DFT results

When USbSe in #129 is calculated with PBEsol, the mean atomic volume is 23.6 Å3/atom. When it is measured, the volume is 25.20 Å³/atom (diffraction).

We ran r2SCAN on MgScAlTe4 in #82 (+1% uniaxial strain along [110]) and found that its mean atomic volume is 35.0 Å3/atom.

We ran r2SCAN on CoNiCuAl2 in #156 (at 9 GPa) and found that its mean atomic volume is 12.3 Å3/atom.

When Sc4In3N7 in I4/mmm (I4/mmm order with 38% unlike pairs) is calculated with r2SCAN, the mean atomic volume is 12.0 Å3/atom.

We ran MACE-MPA-0 (machine-learned potential) on Fe5Cu2Ni in #166 and found that its mean atomic volume is 11.9 Å3/atom.

We ran PBEsol on CuBiTe2 in I-42d and found that its mean atomic volume is 32.9 Å3/atom.

We ran MACE-MPA-0 (machine-learned potential) on V3FeCo4 in #139 (at 7.5 GPa) and found that its mean atomic volume is 11.0 Å3/atom.

When Ba2MnAl2O6 in #166 is calculated with r²SCAN+rVV10, the mean atomic volume is 15.0 Å3/atom.

When Ru (elemental ruthenium) (-0.75% uniaxial strain along [11-20]) is calculated with WC, the mean atomic volume is 13.4 Å3/atom. When unstrained Ru (P63/mmc) is measured, the volume is 13.55 Å³/atom (diffraction).

We ran r2SCAN on GaLuO3 in P2/m and found that its mean atomic volume is 19.0 Å3/atom.

When Zr4RuAlC2 in #187 (at 12 GPa) is calculated with r2SCAN, the mean atomic volume is 15.4 Å3/atom.

We ran PET-OMAD-S (machine-learned potential) on CuGa2Te4 in I-42m (started as Fmm2) and found that its mean atomic volume is 28.1 Å3/atom.

When SrIn2 in #191 is calculated with PBEsol, the mean atomic volume is 28.8 Å3/atom.

When Au2Ge in #225 is calculated with r2SCAN, the mean atomic volume is 19.3 Å3/atom.

When orthorhombic Bi2Se3 in Pnma is calculated with r2SCAN, the mean atomic volume is 29.7 Å3/atom. Experimentally, it has a volume of 28.11 Å³/atom (diffraction).

When KReF6 in #225 (+2% uniaxial strain along [110]) is calculated with PBEsol, the mean atomic volume is 22.9 Å3/atom.